Nb3HfO8 (R-3m, no. 166), under biaxial strain of -2% in the (0001) plane by HSE06 hybrid DFT → theoretical band gap 0.00 eV
NbGeO4 (I-4), on the lattice of VGeO4 by DFT (PBEsol) → density of states within about 0.2 eV of the Fermi level 0.448 states/eV per atom, elastic constant C11 9.33 GPa, elastic constant C12 22.02 GPa, elastic constant C13 20.37 GPa, elastic constant C33 26.37 GPa, elastic constant C44 -2.14 GPa
Fe2MoMnAs4 (Pm, no. 6) by DFT (PBEsol) → density of states within about 0.2 eV of the Fermi level 0.762 states/eV per atom, spin polarisation near the Fermi level -52.39 %, largest spin moment on one atom 1.618 μB
K2CAs2 (C2/m, no. 12) by HSE06 hybrid DFT → electron effective mass 1.10 m_e
SnHgCu2SSe3 (Cm, no. 8), under uniaxial strain of -1.5% in the [001] direction by r2SCAN meta-GGA → longest distance from Sn to its first shell of neighbours 2.580 Å, mean transverse strain 0.509 %
Zr4C2PSe (P-6m2, no. 187) by DFT (PBEsol) → elastic constant C33 336.5 GPa, elastic constant C44 149.7 GPa, Poisson's ratio (Hill average) 0.222, longitudinal speed of sound in a polycrystal 7.118 km/s, transverse speed of sound in a polycrystal 4.256 km/s, elastic Debye temperature 560.3 K
Cs2N3I (P4/mbm, no. 127), lattice parameters set to Cs2N3Br values by TASK (remark: doubtful) → hole mass (harmonic mean over directions) 1.992 m_e
Pb3MgSe2Te2 (R3m, no. 160), under biaxial strain of -2% in the (10-10) plane by HSE06 hybrid DFT → theoretical smallest direct gap 0.994 eV, energy relative to the unstrained cell 5.809 meV/atom, mean in-plane stress, positive in tension -1.589 GPa
cuprous dichromate (C2/m, no. 12) by DFT (PBEsol) → formation energy -1.44 eV/atom
CaSrNI (P-6m2, no. 187) by DD-PBE0 → theoretical band gap 3.26 eV
Ru2ScBa3O9 (P-3m1, no. 164) by MACE-MPA-0 (machine-learned potential) → lowest optical phonon at the zone centre (negative if imaginary) 97.06 cm⁻¹
Co2FeNb2 (Immm, no. 71) by PBEsol+DMFT → largest lasting moment of a d shell in the paramagnet 1.142 μB, largest instantaneous moment of a d shell 2.058 μB, mass enhancement of the quasiparticles 1.904
Ga6ZrMg (Cm, no. 8) by GAM (remark: doubtful: it includes the strain energy of another functional's geometry) → energy relative to the P4/mmm order 0.997 meV/atom
NiFr2H4 (I4/mmm, no. 139), under 4.5 GPa by DD-RSH-CAM → onset of strong absorption (10 per μm) 4.652 eV, reflectance at 589 nm 8.198 %, refractive index at 589 nm 1.802, extinction coefficient at 589 nm 0.000, refractive index at 193 nm 1.928, extinction coefficient at 193 nm 0.344
cuprous hexafluoroantimonate (Fm-3m, no. 225) by DFT-LDA → formation energy -2.17 eV/atom
ditantalum pentoxide (C2/m, no. 12), under biaxial strain of -1.5% in the (010) plane by HSE06 hybrid DFT → theoretical smallest direct gap 4.874 eV, hole mass (harmonic mean over directions) 1.237 m_e [lab value: unstrained Ta2O5 (Amm2): band gap 4.0 eV (powder, diffuse reflectance)]